Calculations on tetragonal Cd2 Ga1 Li1 S4 (I-42m) with B1WC yield a calculated band gap of 3.01 eV. With HSEsol, we obtain for InClBr2 (C2) a calculated band gap of 3.89 eV. With HSE06, we obtain for the (11-20) surface of BaMgBiH (P3m1) (9.6 Å film) a calculated band gap of 2.02 eV. Calculations on a slab cut parallel to the (11-20) plane of B1 Ir1 (roughly 14 Å in thickness, outermost Ir sites occupied by Ru) with HISS yield a calculated band gap of 0.00 eV. With HISS, we obtain for the (100) facet of tetragonal Cl5 Fr2 O1 Ta1 (I4mm) (3.5 Å thick) a calculated band gap of 4.90 eV. When bulk Si (BC8, Ia-3) is measured, the band gap is 0.03 eV (direct). Calculations on the (110) facet of cubic Si (Ia-3) (hydrogen-terminated film, 7.0 Å thick) with HSE06 yield a calculated band gap of 1.68 eV. Calculations on the (10-10) facet of trigonal Mg2 Pd2 Sc1 (P-3m1) (11.7 Å thick) with PBEsol yield a calculated band gap of 0.00 eV. Experiment gives bulk Bi1 Sb3 Te6 (alloy, R-3m) a band gap of 0.17 eV (FTIR absorption edge). Calculations on the (100) facet of orthorhombic Bi1 Sb3 Te6 (Imm2) (6.5 Å thick) with HSE06 yield a calculated band gap of 0.00 eV. Calculations on HgSiS (Pmn21) with HSE06 yield a calculated band gap of 0.00 eV. Calculations on CsKNa2SeTe (P4mm) with PBEsol+D3(BJ) yield a calculated band gap of 1.99 eV. Calculations on tetragonal Co1 Cu3 Sc4 (P4/mmm) with HISS yield a calculated band gap of 0.00 eV. Measurements on O1 Zn1 (P63mc) find a band gap of 3.2 eV (bulk). Calculations on rhombohedral O1 Zn1 (R3m) with GAM yield a calculated band gap of 1.29 eV. With HISS, we obtain for the (110) facet of tetragonal Al1 Fe2 (I4/mmm) (10.1 Å thick) a calculated band gap of 0.00 eV. Calculations on the (11-20) surface of Ta2TiSiC4 (P3m1) (6.5 Å film) with HSE06 yield a calculated band gap of 0.00 eV. Calculations on the (100) facet of orthorhombic B1 Ga2 N2 P1 (Imm2) (8.0 Å thick) with HISS yield a calculated band gap of 2.79 eV. Experiment gives bulk Mg2 Si1 (antifluorite, Fm-3m) a band gap of 0.77 eV (0 K). Calculations on the (010) facet of orthorhombic Mg2 Si1 (Pnma) (6.3 Å thick) with HSE06 yield a calculated band gap of 0.00 eV. Calculations on a slab cut parallel to the (110) plane of Al5 Fe4 Ir1 (≈8-Å-thick layer) with r²SCAN yield a calculated band gap of 0.00 eV. Calculations on the (110) facet of tetragonal Ag1 Cu1 La2 (P4/mmm) (5.2 Å thick) with HSE06 yield a calculated band gap of 0.00 eV. Calculations on a slab cut parallel to the (110) plane of Ga1 N1 (roughly 8 Å in thickness, outermost Ga sites occupied by In) with HSE06 yield a calculated band gap of 0.00 eV. Calculations on the (11-20) surface of ZnReF6 (R-3) (7.8 Å film) with HSE06 yield a calculated band gap of 3.01 eV. When bulk Cl1 Li1 (NaCl structure, Fm-3m) is measured, the band gap is 9.4 eV. Calculations on the (110) facet of cubic Cl1 Li1 (F-43m) (3.8 Å thick) with HSE06 yield a calculated band gap of 7.28 eV. Calculations on triclinic Br3 I1 Na1 (P-1) with N12-SX yield a calculated band gap of 2.62 eV. With PBEsol+D3(BJ), we obtain for the (0001) surface of Au3Sb2 (P-3m1) (8.2 Å film) a calculated band gap of 0.00 eV. With HSE06, we obtain for the (11-20) surface of Ga2Al2NP3 (P3m1) (9.2 Å film) a calculated band gap of 2.36 eV. When bulk Sc2 Se3 (Fddd) is measured, the band gap is 2.13 eV. With r2SCAN+D3(BJ), we obtain for a 2D form of trigonal Sc2 Se3 (P-3m1) (1-layer) a calculated band gap of 1.80 eV. Calculations on the (010) facet of orthorhombic Hf2 N1 Ti1 (Immm) (6.1 Å thick) with r2SCAN+SOC yield a calculated band gap of 0.00 eV. Calculations on monoclinic ordered Zn0.8Hg0.2Se0.2Te0.8 (Cm) with r2SCAN0 yield a calculated band gap of 1.68 eV. With HSE06, we obtain for HfBi2 (P4/nmm) a calculated band gap of 0.00 eV. With sX-LDA, we obtain for BaCu2HfSe4 (I222) a calculated band gap of 2.12 eV. Calculations on a slab cut parallel to the (001) plane of Pd2 Ta1 (≈12-Å-thick layer) with r²SCAN yield a calculated band gap of 0.00 eV. With r²SCAN, we obtain for Sr4GaBi (C2/c) a calculated band gap of 0.00 eV. Calculations on the (100) surface of SnTe5 (P2/m) (5.5 Å film) with PBEsol (remark: doubtful: the gap is so narrow that the bands may be crossed or inverted) yield a calculated band gap of 0.07 eV.